DFT results

* molybdic anhydride-II (P2$_1$/m, monoclinic), (001) in-plane biaxial strain of -1.5%: r2SCAN calculated minimum direct band gap 2.890 eV [experiment: MoO3 (orthorhombic alpha-MoO3, Pnma): smallest direct gap = 3.2 eV (nanostructure, diffuse reflectance spectroscopy)]
* tetragonal C$_5$H$_{12}$Se$_4$ (I-4, tetragonal): DD-RSH-CAM calculated minimum direct band gap 6.212 eV